DFT results

[LDA] molybdic oxide-II, 2D form, 1 layer: ionization potential = 8.77 eV [measured: MoO3 (Pnma): ionisation energy 9.5 eV]
[PBE+D3(BJ)] lithium tetrachlorogallate (C2/m), 2D form, 3 layers: ionization potential = 7.77 eV
[HSE06] zinc blende cadmium(II) telluride, (110)-oriented surface, 9.3 Å film: ionization potential = 5.75 eV [measured: ionisation energy 5.8 eV ((110) face)]
[PW91] CdZnS2 (P63mc), (10-10)-oriented surface, 6.9 Å film: ionization potential = 5.92 eV
[PBE+D4] B1 aluminium nitride, (001)-oriented surface, 4.0 Å film: ionization potential = 5.08 eV [measured: AlN (P63mc): ionisation energy 9.5 eV (air-exposed epitaxial film, unchanged after sputter and anneal, synchrotron ARUPS)]
[rev-vdW-DF2] GeBi2Te4 (R-3m), 2D form, 2 layers: ionization potential = 5.10 eV
[LDA] SiGe (Pmma), (001)-oriented surface, 5.5 Å film, hydrogen-capped: ionization potential = 5.25 eV
[PBEsol] elemental silicon (Ia-3), (110)-oriented surface, 9.3 Å film, hydrogen-capped: ionization potential = 4.45 eV
[PBE+D3(BJ)] GaAl4As5 (R3m), (11-20)-oriented surface, 6.1 Å film: ionization potential = 5.36 eV
[LAK] Ca2NH (P-3m1), (11-20) surface, 10.4 Å film: ionization potential = 2.74 eV
[PBE+U+D3(BJ)] Cu2InAlO4 (P-3m1), (11-20)-oriented surface, 6.2 Å film: ionization potential = 5.00 eV
[rev-vdW-DF2] 3R-molybdenum(IV) selenide, 2D form, 2 layers (remark: doubtful): ionization potential = 5.31 eV
[PBE] Y2Sc2InN5 (I4/mmm), (110) surface, 4.8 Å film: ionization potential = 3.34 eV
[PW91] lead(II) selenide (Cmcm), 2D form, 2 layers: ionization potential = 4.47 eV
[HSE06@PBE] W2Mo2S5Se3 (Cm), 2D form, 2 layers (remark: doubtful): ionization potential = 5.11 eV
[RPBE] Zn3SSe2 (P63mc), (10-10)-oriented surface, 10.3 Å film: ionization potential = 5.81 eV